{"formula": "ordered PbS₀.₅Se₀.₅", "sg": "No. 141", "xc": "WC", "remark": "doubtful: the gap is so narrow that the bands may be crossed or inverted", "calculated band-gap energy [eV]": 0.10, "lab value": "PbS0.5Se0.5 (alloy, Fm-3m): band gap = 0.33 eV (300 K)"}